Simulation summary

dizirconium silicide (Zr2Si) (I4/mcm, tetragonal), at the lattice parameters of Zr2Ge by HISS => min. optical phonon freq. at Γ (imag. as negative) 144.4 cm^-1
NbTe2Br2 (P-1, triclinic) by PET-OMat-S+D3(BJ) (machine-learned potential) => min. optical phonon freq. at Γ (imag. as negative) 60.92 cm^-1
ordered NbTiGe0.5Si0.5 (P4mm, tetragonal) by HSE06 => min. optical phonon freq. at Γ (imag. as negative) 90.66 cm^-1
B2 RuAl (Pm-3m), -3% uniaxial strain along [111] by r2SCAN => min. optical phonon freq. at Γ (imag. as negative) 314.8 cm^-1, phonon-induced electrical resistivity parallel to the basal plane at room temperature 6.811 μΩ·cm, c-axis ρ_e-ph at room temperature 6.417 μΩ·cm, λ_e-ph 0.382, mean free path of electrons at room temperature 8.991 nm [measured: unstrained RuAl (Pm-3m): resistivity = 14.3 μΩ cm (polycrystal, 300 K, van der Pauw)]